We ran DFT (r2SCAN) on the indium bismuth telluride In₄BiTe₃ in I4/mmm and found that its N(E) within ~0.4 eV of E_F is 0.347 states/eV per atom. In the lab, Ni3B (Pnma) shows a volume of 9.48 Å³/atom (293 K, diffraction). When trinickel boride in Cmcm is calculated with DFT (PBEsol), the atomic volume is 9.1 Å3/atom. We ran DFT (r2SCAN) on the Sn(Si) defect in cobalt nickel silicide CoNi₃Si₈ in Fmmm (substituted fraction x = 1/16) and found that its N(E) within ~0.4 eV of E_F is 0.177 states/eV per atom. We ran DFT (LDA) on the (100) surface of MgZn2SSe2 in I-4m2 (4.0 Å film) and found that its E_vac − E_VBM is 6.25 eV. When a (100)-oriented surface of Ti-Mo-Al compound Ti₂MoAl₃ in Cmmm (4.1 Å thick film) is calculated with hybrid DFT (HSE06), the workfunction is 4.37 eV. We ran DFT (PBEsol) on a (100)-oriented surface of CeRuAsO in P4/nmm (12.2 Å thick film) and found that its net magnetic moment μ is 0.14 μ_B/atom. We ran DFT (r2SCAN) on a (101̄0)-oriented surface of Hf₂NiAsP in P6₃/mmc (6.5 Å thick film) and found that its workfunction is 3.95 eV. We ran DFT (r2SCAN) on a (110)-oriented surface of Hf-Ta-Ir compound HfTa₄Ir₅ in P4/mmm (4.1 Å thick film) and found that its surface energy per unit area is 2.72 J m-2. We ran DFT (LDA) on a (100)-oriented surface of D1a TiCu₄ (8.7 Å thick film) and found that its workfunction is 4.82 eV. We ran DFT (LDA) on ordered Cs₀.₂Rb₀.₈Br in Immm (remark: doubtful: it includes the strain energy of another functional's geometry) and found that its formation energy is -2.04 eV per atom. We ran hybrid DFT (HSE06) on V3Ir in Fm-3m and found that its N(E) within ~0.2 eV of E_F is 0.284 states/eV per atom and its Fermi velocity averaged over the Fermi surface is 3.260 10⁵ m/s. When a (010)-oriented surface of Ta-W-Mo compound TaW₃Mo₄ in Immm (4.5 Å thick film) is calculated with DFT (PBEsol), the N(E) within ~0.2 eV of E_F is 0.976 states/eV per atom.